Calculated properties

compound	space group	system	theory	remark	result	expt.
wolframite-type GaTaO4	P2/c	Br substituting for O (next to 2 Ga and 1 Ta), 1 in 16	hybrid DFT (HSE06)	doubtful: a missing or small moment may come from starting with too little spin, or none	calculated maximum bandgap in the neighbourhood of the Fermi energy 3.856 eV; calculated ε(lowest unoccupied) − ε(highest occupied) 0.000 eV	undoped GaTaO4 (P2/c): band gap 4.61 eV (powder, diffuse reflectance)
Na2TiTeO6	R-3	neutral Ti-on-Te antisite, relative to the pure elements, supercell of 40 atoms	r²SCAN+rVV10	-	E_f -2.9 eV	-
AcLaS4	Cm	-	DFT-PBEsol	without LO-TO splitting	ω_max(Γ) 407 cm-1	-
Ti2Ir3Pt3	Pmmm	neutral missing Ti atom, relative to the pure elements, supercell of 32 atoms	PET-OMat-S (machine-learned potential)	-	E_f 4.4 eV	-
Sc2V2O7	C2/m	-	DFT (LDA)	-	largest single-site spin moment (m_max) 1.049 μB	-
Zr4NiGe	I422	-	MS1	doubtful: it includes the strain energy of another functional's geometry	E_form -0.5 eV/atom	-
LaCoAl6	P4/mmm	substitutional Zn on the Al site (5-fold site), 1 of 24 replaced	DFT (r2SCAN)	-	lattice constant a 4.203 angstrom; lattice parameter c 8.333 angstrom; average nearest-neighbor distance at the 5-coordinate dopant site 2.569 angstrom; change in cell volume per atom -0.577 %	-
SrIr	Pnma	-	BEEF-vdW	-	E_form -0.3 eV/atom	-